Calculated properties

Formula; Space group; Case; Method; Remark; Result; measured
AlRuTa2; I4/mmm; -; GGA-PBE; -; "DOS near EF (about ±0.2 eV) 0.953 states/eV per atom; average electron speed at the Fermi level 4.079 10⁵ m/s"; -
Sc2ZnCd; Fm-3m; -; LDA; -; "DOS near EF (about ±0.4 eV) 0.941 states/eV per atom; VRH shear modulus G 40.86 GPa; Young's modulus E in the Hill approximation 106.4 GPa; maximum phonon frequency at Γ (simulation cell) 216.0 cm⁻¹; ν_VRH 0.302; longitudinal sound velocity vl (polycrystalline) 4.936 km s⁻¹"; -
tetragonal lanthanum vanadate; I41/amd; -; GGA-PBE; -; calculated smallest direct gap 3.025 eV; -
TiVC2; P4/mmm; -; GGA-PBEsol; without LO-TO splitting; maximum zone-center phonon frequency (no LO-TO splitting) 695 cm⁻¹; -
IrPtAl2; P4/mmm; -; PET-OMat-S (machine-learned potential); -; wavenumber of the lowest-lying optical phonon at the Brillouin zone centre (negative if imaginary) 59.18 cm⁻¹; -
silver (Ag); -; -; SCC-DFTB (tight binding); -; volume per atom 19 A^3/atom; volume 17.05 Å³/atom (293 K, diffraction)
WRe; Pm-3m; -; PET-OMAD-S (machine-learned potential); without LO-TO splitting; maximum zone-center phonon frequency (no LO-TO splitting) 93 cm⁻¹; -
Cu2IrTa; P4/mmm; -; GGA-PBEsol; -; volume per atom 14 A^3/atom; -
antifluorite sodium selenide; -; -; TASK; -; reciprocal of the direction-averaged inverse hole effective mass 1.262 m_e; -
antifluorite Rb2S; Fm-3m; +2.25% uniaxial strain along [001]; PW91; -; conduction-band effective mass 0.34 m_e; -
rock-salt niobium carbide; -; -; GGA-PBEsol; -; "DOS near EF (about ±0.2 eV) 0.362 states/eV per atom; average electron speed at the Fermi level 8.192 10⁵ m/s; unscreened plasma energy averaged over polarisation directions 7.587 eV; ρ0λ averaged over transport directions 7.063 10⁻¹⁶ Ω m²"; -
CsCl-type LaMg; -; ε_[001] = +2%, uniaxial; GGA-PBEsol; -; volume per atom 30 A^3/atom; unstrained LaMg (Pm-3m): volume 31.17 Å³/atom (diffraction)
Ta6SnSb; Pm-3; -; LDA; -; volume per atom 18 A^3/atom; -
B2NP; Cm; ε_[010] = -1.5%, uniaxial; PBE+D3(BJ); -; "VRH shear modulus G 105.9 GPa; Young's modulus E in the Hill approximation 269.6 GPa; total energy per atom referenced to zero strain 3.329 meV/atom; uniaxial stress σ (positive in tension) -7.431 GPa; ν_VRH 0.273"; -
titanium (Ti); Fm-3m; (111) plane strained biaxially by -0.8%; LDA; -; "DOS near EF (about ±0.2 eV) 1.651 states/eV per atom; average electron speed at the Fermi level 3.624 10⁵ m/s; unscreened plasma energy averaged over polarisation directions 6.176 eV; in-plane Drude plasma frequency 6.160 eV; c-axis Drude plasma frequency 6.207 eV; ρ0λ averaged over transport directions 5.106 10⁻¹⁶ Ω m²"; unstrained Ti (P63/mmc): plasma energy 2.52 eV (Drude fit by eye to infrared optical constants)
CuPt-ordered InAlP2; R3m; -; GGA-PBEsol; -; volume per atom 23 A^3/atom; -
CdF2; P42/mnm; -; GGA-PBE; -; volume per atom 16 A^3/atom; CdF2 (Fm-3m): volume 13.03 Å³/atom (diffraction)
dolomite CaMgC2O6; R-3; -; GGA-PBEsol; -; "mass per unit volume 2.882 g/cm3; average nearest-neighbor distance 1.480 angstrom; a-axis lattice constant 4.818 angstrom; c lattice constant 15.85 angstrom; average distance from Ca to its 6 nearest neighbors 2.369 angstrom; average distance from Mg to its 6 nearest neighbors 2.080 angstrom"; density 2.866 g/cm³ (dolomite, at STP), a = 4.808, c = 16.022 Å (diffraction)
HfZr2C3; I4/mmm; on the lattice of HfTa2C3; GGA-PBEsol; -; DOS near EF (about ±0.2 eV) 0.129 states/eV per atom; -
Hf2CN; P4/mmm; -; PET-OMAD-S (machine-learned potential); -; "transverse elastic wave velocity in the polycrystal 3.561 km s⁻¹; elastic Debye temperature θD 515.2 K"; -
rock-salt calcium sulfide; -; -; revPBE+D3(BJ); -; volume per atom 22 A^3/atom; volume 23.03 Å³/atom (diffraction)
2H-SiC; P63mc; -; PBE0; -; calculated smallest direct gap 5.861 eV; SiC (cubic, F-43m): smallest direct gap 6.0 eV (300 K)
anatase titanium dioxide; I41/amd; (001) plane strained biaxially by +1%; Buckingham (force field); -; volume per atom 11 A^3/atom; unstrained TiO2 (I41/amd): volume 11.37 Å³/atom (298 K, diffraction)
potassium telluride (K2Te); Fm-3m; -; HSE06@PBE; -; calculated band gap Eg 2.9 eV; -
carbon (C); Fd-3m; (001) plane strained biaxially by +1%; HSE06@PBE; -; calculated band gap Eg 4.9 eV; unstrained C (diamond, Fd-3m): band gap 5.4 eV (0 K)
Sr3NBi; Pm-3m; -; LDA; -; volume per atom 27 A^3/atom; -
half-Heusler ZrCoSb; F-43m; on the lattice of ZrCoBi; r²SCAN; -; max. atomic spin moment ms 0.000 μ_B; -
SrGaSnH; P3m1; +0.8% biaxial strain in the (0001) plane; GGA-PBE; -; calculated smallest direct gap 0.314 eV; -
lithium cyanamide (Li2CN2); I4/mmm; under biaxial strain of +3% in the (001) plane, other dimensions fixed; r²SCAN; -; conduction-band effective mass 0.75 m_e; -
iridium (Ir); -; ε_[001] = +2.4%, uniaxial; GFN1-xTB (tight binding); -; "total energy per atom referenced to zero strain 8.017 meV/atom; uniaxial stress σ (positive in tension) 6.216 GPa"; -
γ-titanium aluminide; -; -; GGA-PBEsol; -; "a-axis lattice constant 2.798 angstrom; c lattice constant 4.031 angstrom; mass per unit volume 3.939 g/cm3; average nearest-neighbor distance 2.798 angstrom; shortest Al–neighbor distance in the first coordination shell 2.798 angstrom; maximum first-shell bond length around aluminum 2.824 angstrom"; "TiAl (tetragonal P4/mmm): a = 2.826, c = 4.074 Å (phase in multiphase Dy-doped Ti-Al alloy, XRD Rietveld refinement); TiAl (γ, L1_0, P4/mmm): density 3.837 g/cm³"
zinc oxide (ZnO); -; (0001) plane strained biaxially by +0.5%; GGA-PBEsol; -; bulk elastic modulus 144 GPa; unstrained ZnO (hexagonal, P63mc): bulk modulus 143 GPa (293 K, polycrystal average from single-crystal data)